Simulation summary

Compound	Space group	System	lab value	Method	Calculated electronic band gap [eV]
Mo2W2Se7Te	P3m1	(0001) biaxial strain, ε = -1.5%	-	PBE+D3(BJ)	0.66
PtCs2Cl6	Fm-3m	under uniaxial strain of +1.5% in the [001] direction, other dimensions fixed	unstrained PtCs2Cl6 (Fm-3m): optical gap 2.16 eV (powder)	HSEsol	3.43
WO2	P42/mnm	in the GeO2 lattice	-	HSEsol	0.00
BiLiF6	R-3	-	-	GW (G0W0 from PBE)	6.19
FeNi7	Cmmm	-	-	DFT-PBEsol	0.00
layered LiNiO2	R-3m	-0.75% biaxial strain in the (0001) plane	unstrained LiNiO2 (R-3m): band gap 0.4 eV (powder)	PW91	0.00
α-Si3N4	-	(10-10) biaxial strain, ε = +2.4%	unstrained Si3N4 (P31c): optical gap 5.6 eV (powder, diffuse reflectance edge)	DFT-r2SCAN	5.10
AlGaSc2O6	R3	under 2.5 GPa	-	DFT-PBE	4.92